Computed values

Crystal  Symmetry  Functional  Result  observed
IrBiP  P2$_1$/c  r2SCAN shifted to the HSE06 gap with spin–orbit coupling  calculated onset above band gap 0.08 eV; onset of direct absorption at 10 per μm 1.09 eV; direct absorption at 589 nm 43 per μm; efficiency of an ideal solar cell 0.5 μm thick by direct absorption 12.2 %  -
ZrTaCo$_4$  F-43m  DFT (r2SCAN)  volume 13.4 Å³ per atom  -
RbGeH$_3$  P2$_1$/m  DFT (r2SCAN)  distance to the next valence band 0.67 eV  -
Ba$_2$CoRhGa$_6$  R-3m  DFT (r2SCAN)  mean Bader charge (Ba) 1.17 e; mean Bader charge (Co) -0.57 e; mean Bader charge (Rh) -1.03 e; mean Bader charge (Ga) -0.12 e  -
Na$_2$CeNpCl$_8$  P-1  hybrid DFT (HSE06)  calculated band gap 3.47 eV  -
Y2TiIr3  P63/mmc  DFT (r2SCAN)  shear modulus 60.3 GPa; Young's modulus 162 GPa; Poisson ratio 0.34; density 12.2 g/cm³; hydrostatic bulk modulus 174 GPa; universal anisotropy index 2.0  -
TaNi$_4$Zn$_5$  P4/mmm  DFT (r2SCAN)  permittivity at 633 nm (ε1) -7.5; permittivity at 633 nm (ε2) 15  -
Zr$_3$ZnAl$_3$Ge$_2$  P-62m  DFT (r2SCAN)  bulk modulus 123 GPa  -
CsKPdF$_6$  P3m1  DFT (r2SCAN)  field gradient Vzz (Cs) 3.78 ×10²¹ V/m²; field gradient's asymmetry (Cs) 0.00; quadrupole coupling size (Cs) 0.313 MHz; highest NQR line (Cs) 0.067 MHz; field gradient Vzz (K) 0.38 ×10²¹ V/m²; field gradient's asymmetry (K) 0.00  -
Mg$_3$CdO$_4$  Cmmm  r2SCAN shifted to the HSE06 gap  refractive index at long wavelengths 1.83; electronic permittivity 3.34; refractive index at 589 nm 1.86; birefringence at long wavelengths 0.023; birefringence at 589 nm 0.027; Abbe number 40  -
Ca$_2$Au$_3$GaAl$_4$  P-4m2  DFT (r2SCAN)  electrons per atom (filled shells, Al 3p) 2.5; band centre from the Fermi level (filled shells, Al 3p) -3.21 eV  -
ZrV$_2$Ru$_3$  P4/mmm  DFT (r2SCAN)  nearest neighbours (V–Ru) 2.50 Å; nearest neighbours (Zr–Ru) 2.96 Å  -
wurtzite BeTe  -  r2SCAN shifted to the HSE06 gap  refractive index at long wavelengths 2.60; electronic permittivity 6.76; refractive index at 589 nm 2.74; birefringence at long wavelengths 0.028; birefringence at 589 nm 0.039; Abbe number 15  BeTe (F-43m): refractive index = 2.65 (at 589 nm), electronic permittivity = 6.9
Mg$_2$Mn(PO$_4$)$_2$  P2$_1$/c  r2SCAN+U  net magnetic moment 0.00 μB per atom  -
Sc$_6$FeTe$_2$  P-62m  DFT (r2SCAN)  mean Bader basin volume (Sc) 14.5 Å³; mean Bader basin volume (Fe) 36.5 Å³; mean Bader basin volume (Te) 37.5 Å³  -
La$_2$Au$_4$Ga$_3$Si  P-4m2  DFT (r2SCAN)  states at the Fermi level 0.46 per eV per atom  -
C10H5ClO3  P-1  r2SCAN+rVV10  bulk over shear modulus 2.15; longitudinal sound speed 3.69 km/s; transverse sound speed 1.98 km/s; mean sound speed 2.21 km/s; Debye temperature 301 K; minimum lattice thermal conductivity 0.89 W/(m K)  -
ZrCoBC  P4/nmm  DFT (r2SCAN)  site moments (Co) 0.13 μB  -
Ag$_7$Au$_2$  P-31m  DFT (r2SCAN)  interband ε2 (3 eV) 2.2; interband ε2 (5 eV) 4.4  -
MnCo$_5$  Cmmm  DFT (r2SCAN)  elastic constant (C11) 273 GPa; elastic constant (C12) 140 GPa; elastic constant (C13) 142 GPa; elastic constant (C22) 366 GPa; elastic constant (C23) 58.5 GPa; elastic constant (C33) 367 GPa  -
In$_2$Ga$_3$  R-3m  DFT (r2SCAN)  electrons per atom (filled shells, In 5s) 1.2; band centre from the Fermi level (filled shells, In 5s) -4.89 eV; electrons per atom (filled shells, In 5p) 1.7; band centre from the Fermi level (filled shells, In 5p) -3.77 eV; electrons per atom (filled shells, Ga 4s) 1.2; band centre from the Fermi level (filled shells, Ga 4s) -5.72 eV  -
SnSb  I4mm  r2SCAN+rVV10  states at Fermi level with spin-orbit coupling 0.31 per eV per atom  -
La$_3$TlC  Pm-3m  DFT (r2SCAN)  band centre from the Fermi level (filled shells, Tl 6p) -0.81 eV; electrons per atom (filled shells, C 2p) 3.1; band centre from the Fermi level (filled shells, C 2p) -1.66 eV  -
Cs$_3$TlU$_2$Se$_6$  C2/m  r2SCAN+rVV10  volume 34.6 Å³ per atom  -